Calculated properties

According to GGA-PBE, a neutral vacancy on the sodium sublattice (V_Na) in monoclinic NiNaO₂ (periodic cell with 36 atoms) has a mean outward shift of the defect site's first shell of neighbours of 0.093 Å and a largest shift of a host atom of 0.232 Å.

At the r²SCAN level, an Al₃CoTi₂(110) slab (space group P4mm) (film thickness 8.2 Å) shows a density of states within about 0.2 eV of the Fermi level of 0.832 states/eV per atom.

According to HSE06@PBE, the (010) surface of InGa3AlAs5 (space group Cm) (6.2 Å film) has a calculated band gap of 1.0 eV.

According to GGA-PBE, Ge substituting for As (next to 4 Al) in Al7GaP4As4 (space group Pmm2) (25% Ge) has a lattice constant a of 7.866 Å, a lattice constant b of 7.872 Å, a lattice constant c of 5.761 Å, a mean distance from the doped site to its 4 nearest neighbours of 2.491 Å and a change in volume per atom of 0.563 %.

According to GGA-PBEsol, a hexagonal GaInO₃(10-10) slab (film thickness 8.6 Å) has an electron affinity of 5.0 eV.

When bulk BiSb3Te6 (alloy, R-3m) is measured, the band gap is 0.17 eV (FTIR absorption edge). At the LAK level, a freestanding sheet of BiSb₃Te₆ (space group Pm) (1L) shows a calculated band gap of 1.0 eV.

At the HSE level, the (110) surface of zinc-blende AlP (space group F-43m) (9.7 Å film) shows an electron affinity of 4.6 eV.

According to r²SCAN, a tetragonal ZrOS(101) slab (film thickness 9.3 Å) has an electron affinity of 3.9 eV.

At the GGA-PBE level, a neutral vacancy on the niobium sublattice (V_Nb) in NbYO₄ (space group P2/c) (periodic cell with 24 atoms) shows a net spin moment of the cell of 5 μB and a largest spin moment on one atom of 0.911 μB.

At the vdW-DF2 level, Cd substituting for Al in RhCuAl4 (space group I422) (1 in 16) (remark: doubtful: it includes the strain energy of another functional's geometry) shows a substitution energy of 0.8 eV.

Measurements on RbF (Fm-3m) find a band gap of 10.3 eV (NaCl structure). At the r²SCAN level, rock-salt RbF shows a calculated widest gap near the Fermi level of 6.146 eV and a calculated gap between filled and empty levels of 6.146 eV.

At the DFT-LDA level, Cr₂Nb₂CN (space group P4mm) shows a volume of 11 Å³/atom.

At the SevenNet-l3i5 (machine-learned potential) level, SnGeSi₂O₈ (space group P1) shows a volume of 19 Å³/atom.

According to AM05, N substituting for O in SrBi2O6 (space group P-31m) (1 in 18) has a net spin moment of the cell of 1 μB and a largest spin moment on one atom of 0.783 μB.

At the GGA-PBE level, Al2In4N3P3 (space group Cm) shows a density of 4.764 g/cm³, a mean distance to the nearest neighbour of 2.144 Å, a lattice constant a of 6.478 Å, a lattice constant b of 11.22 Å, a lattice constant c of 6.214 Å and a β of the conventional cell of 90.09 °.

As measured, bulk In2Ge2O7 (C2/m) has a band gap of 4.43 eV. At the GGA-PBE level, the (110) surface of thortveitite-type In2Ge2O7 (space group C2/m) (5.2 Å film) shows a calculated band gap of 1.6 eV.